First-principles data

At the DFT (PBEsol) level, body-centered cubic Nb (110) (7.0 Å thick film) shows a work function Φ of 4.28 eV. In the lab, it shows a work function of 4.63 eV ((110) face).

According to DFT (PBE), neutral antisite Sr on the Ba sublattice in rhombohedral BaSrF₄ in R3̄m, No. 166 (supercell size: 24 atoms) has an average displacement of first-nearest-neighbor atoms away from the defect site of -0.088 Å and a max. displacement of host atoms of 0.095 Å.